Computed values

crystal  symmetry  case  observed  theory  remark  volume [Å³ per atom]
MoMn3O8  P2/m  -  -  SevenNet-l3i5 (machine-learned potential)  -  10.7
ordered Si0.5Ge2.5P4  Pm, no. 6  -  -  DFT (PBE)  -  23.3
vanadium selenide (VSe)  Cmcm, no. 63  -  VSe (P63/mmc): volume 16.59 Å³/atom (diffraction)  DFT (PBEsol)  -  16.8
TlGaS2  I4/mcm  -  -  PET-OMAD-S (machine-learned potential)  -  22.9
Co3Pd2Ge2Si3  Cmmm  -  -  PET-OMat-S (machine-learned potential)  -  13.7
hafnium zirconium nitride (HfZrN)  Cmmm, no. 65  -  -  vdW-DF-cx  -  15.6
Ta5N6  P63/mcm  +0.5% uniaxial strain along [11-20]  unstrained Ta5N6 (P63/mcm): volume 10.92 Å³/atom (diffraction)  DFT (PBE)  -  11.2
intermetallic Co4InTl  P-6m2, no. 187  under 6 GPa  -  DFT (LDA)  -  12.9
PbSi4C5  I-4m2, no. 119  -  -  GFN1-xTB (tight binding)  -  12.3
lanthanum yttrium oxide (La4Y2O9)  C2/m, no. 12  under biaxial strain of -0.8% in the (001) plane  -  PET-OMAD-S (machine-learned potential)  doubtful: it relaxed to a cell whose proportions differ from the given one's by over 8%  15.2
tetragonal Ru2Si3  -  under biaxial strain of +1.5% in the (001) plane  unstrained Ru2Si3 (P-4c2): volume 13.47 Å³/atom (diffraction)  SevenNet-l3i5 (machine-learned potential)  -  14.2
gallium indium oxide (GaInO3)  C2/m, no. 12  -  GaInO3 (P63/mmc): volume 11.42 Å³/atom (diffraction)  vdW-DF-cx  -  11.8